DFT results

Crystal & Space group & System & experiment & Functional & Average volume per atom [A^3/atom] \\
\hline
HoPtSn & P-62m & - & volume = 21.00 Å³/atom (diffraction) & DFT (PBE) & 21.8 \\
Sn$_2$TlCl$_5$ & I4/mcm & - & - & r2SCAN+rVV10 & 27.1 \\
Bi$_3$MgScLi$_4$ & R3m & - & - & r2SCAN+rVV10 & 22.4 \\
BiNi$_9$ & P$\bar{3}$ & - & - & r2SCAN meta-GGA & 13.0 \\
silver antimony disulfide & Fdd2 & - & AgSbS2 (C2/c): volume = 23.17 Å³/atom (diffraction) & HSE06+D3 & 20.8 \\
BeB5P3 & P-43m & - & - & DFT (PBE) & 10.1 \\
Mn$_3$Cd$_5$I$_{16}$ & C2 & - & - & r2SCAN+rVV10 & 39.6 \\
SnLi$_3$ & P6$_3$/mmc & - & - & DFT (PBE) & 20.4 \\
SnHgNa$_2$S$_4$ & Pmn2$_1$ & - & - & DFT (PBE) & 28.1 \\
Sc$_2$RbCl$_2$F$_5$ & I4/mmm & - & - & r2SCAN+rVV10 & 19.0 \\
SnNa$_2$Se$_3$ & C2/m & - & - & r2SCAN meta-GGA & 24.5 \\
MgZn2Se3 & I-4m2 & - & - & r2SCAN meta-GGA & 23.9 \\
PtCr$_3$N & Pm$\bar{3}$m & NSP calculation & - & r2SCAN+rVV10 & 11.0 \\
iodic anhydride & Cc & - & - & r2SCAN+D4 & 16.3 \\
IrLuLiSb & F$\bar{4}$3m & - & - & DFT (PBE) & 17.9 \\
Ni$_2$TlSbTe$_2$ & P6$_3$/mmc & NSP calculation & - & r2SCAN meta-GGA & 23.4 \\